How well do first-principles methods describe EuZn2Sn2 (P4/nmm)?

Lattice constant a: calculated: PBE+U 4.684 Å; DFT (PBEsol) 4.528 Å | expt.: 4.528 Å (X-ray diffraction)
Lattice constant c: calculated: PBE+U 11.34 Å; DFT (PBEsol) 11.13 Å | expt.: 11.37 Å (X-ray diffraction)